RhAl3 (#123) by GGA-PBEsol -> ρ 5.077 g/cc, mean nearest-neighbour (NN) spacing 2.645 Å, a-axis length 2.843 Å, length of lattice vector c 7.441 Å, Rh-site bond length averaged over the 12 nearest neighbours 2.667 Å
Zr3N2 (R-3m) by GGA-PBE -> ρ 6.851 g/cc, mean nearest-neighbour (NN) spacing 2.294 Å, a-axis length 3.273 Å, length of lattice vector c 23.65 Å, d_avg (Zr site to first-shell neighbours) 2.299 Å
Zn4SnSiO8 (#216) by GGA-PBE -> ρ 5.731 g/cc, mean nearest-neighbour (NN) spacing 1.901 Å, a-axis length 8.534 Å, Zn-site bond length averaged over the 6 nearest neighbours 2.145 Å
FeMn2Ni (#123) by LDA -> ρ 9.420 g/cc, mean nearest-neighbour (NN) spacing 2.391 Å, a-axis length 3.381 Å, length of lattice vector c 3.460 Å, Mn-site bond length averaged over the 12 nearest neighbours 2.410 Å
tulameenite (FePt2Cu) by GGA-PBEsol -> ρ 15.74 g/cc, mean nearest-neighbour (NN) spacing 2.633 Å, a-axis length 3.895 Å, length of lattice vector c 3.544 Å, Cu-site bond length averaged over the 12 nearest neighbours 2.673 Å [experiment: density 14.9 g/cm³ (tulameenite), a = 3.902, c = 3.585 Å (tulameenite)]
GaBAsSb (#25) by GGA-PBE -> ρ 5.458 g/cc, mean nearest-neighbour (NN) spacing 2.309 Å, a-axis length 3.833 Å, unit cell dimension b 3.886 Å, length of lattice vector c 5.662 Å, B-site bond length averaged over the 4 nearest neighbours 2.279 Å
PbGe2C (R3m) by GGA-PBEsol -> ρ 7.329 g/cc, mean nearest-neighbour (NN) spacing 2.185 Å, a-axis length 3.868 Å, length of lattice vector c 19.12 Å, Pb-site bond length averaged over the 3 nearest neighbours 2.355 Å
L10 CoPt (P4/mmm) by GGA-PBE -> ρ 15.63 g/cc, mean nearest-neighbour (NN) spacing 2.663 Å, a-axis length 2.691 Å, length of lattice vector c 3.726 Å, shortest Pt–X distance (X any atom) 2.663 Å [experiment: a = 2.691, c = 3.684 Å (diffraction); CoPt (phase not stated): density 15.74 g/cm³ (annealed, partially ordered)]
ordered SnS0.5Se0.5 (#11) by GGA-PBEsol -> ρ 5.878 g/cc, mean nearest-neighbour (NN) spacing 2.672 Å
AuTlSe2 (#119) by r²SCAN -> ρ 8.966 g/cc, mean nearest-neighbour (NN) spacing 2.718 Å, a-axis length 3.776 Å, length of lattice vector c 14.53 Å, Au-site bond length averaged over the 4 nearest neighbours 2.519 Å
hcp Ag (P63/mmc) by PBE+D3(BJ) -> ρ 10.55 g/cc, mean nearest-neighbour (NN) spacing 2.884 Å, a-axis length 2.885 Å, length of lattice vector c 4.708 Å, Ag-site bond length averaged over the 12 nearest neighbours 2.885 Å [experiment: a = 2.93, c = 4.79 Å (diffraction); Ag (Fm-3m): density 10490 kg/m³ (>99% pure)]
Cd2Sb2O7 (Fd-3m), +2% uniaxial strain along [001] by GGA-PBEsol -> ρ 6.942 g/cc, mean nearest-neighbour (NN) spacing 2.055 Å, shortest Cd–X distance (X in the first shell) 2.242 Å, maximum first-shell Cd–neighbour separation r_max 2.242 Å, average lateral strain -0.566 %